Simulation summary

## CuCoSnS4 [Imma, No. 74]
r2SCAN meta-GGA results
calculated least direct gap with spin-orbit coupling: 0.85 eV

## NaBa3TaS6 [R-3c, No. 167]
r2SCAN+rVV10 results
calculated least direct gap with spin-orbit coupling: 1.49 eV

## half-Heusler YNiBi
r2SCAN meta-GGA results
calculated least direct gap with spin-orbit coupling: 0.77 eV

## Ca2GaTaO6 [P2_1/c, No. 14]
r2SCAN meta-GGA results
calculated least direct gap with spin-orbit coupling: 4.97 eV

## alpha-Cs3Sb2Cl9 [P-3m1]
r2SCAN+rVV10 results
calculated least direct gap with spin-orbit coupling: 2.34 eV
experiment: Cs3Sb2Cl9 (orthorhombic beta phase, Pnma): optical gap 2.98 eV (UV-vis diffuse reflectance)

## WMo2Se4S2 [P3m1, No. 156]
r2SCAN+rVV10 results
calculated least direct gap with spin-orbit coupling: 0.95 eV

## Hf2TiO6 [P42/mnm]
r2SCAN meta-GGA results
calculated least direct gap with spin-orbit coupling: 3.07 eV

## AuOF [R-3, No. 148]
r2SCAN meta-GGA results
calculated least direct gap with spin-orbit coupling: 1.94 eV

## calcium hydride iodide (CaHI) [P4/nmm, No. 129]
r2SCAN+rVV10 results
calculated least direct gap with spin-orbit coupling: 3.68 eV

## Ca2Sn3O8 [P6_3mc, No. 186]
r2SCAN meta-GGA results
calculated least direct gap with spin-orbit coupling: 2.87 eV

## Ba2Zn2O2TeSe [P3m1, No. 156]
r2SCAN meta-GGA results
calculated least direct gap with spin-orbit coupling: 1.22 eV

## Pb3ZrTi2O9 [Cm, No. 8]
r2SCAN meta-GGA results
calculated least direct gap with spin-orbit coupling: 3.04 eV

## tetragonal tin(II) fluoride
r2SCAN meta-GGA results
calculated least direct gap with spin-orbit coupling: 4.19 eV

## lead(IV) sulfide (PbS2) [Pa-3, No. 205]
r2SCAN+rVV10 results
calculated least direct gap with spin-orbit coupling: 0.68 eV

## BiTeSe [C2/m, No. 12]
r2SCAN+rVV10 results
calculated least direct gap with spin-orbit coupling: 0.08 eV

## Tl2SnO3 [Pnma]
r2SCAN meta-GGA results
calculated least direct gap with spin-orbit coupling: 1.62 eV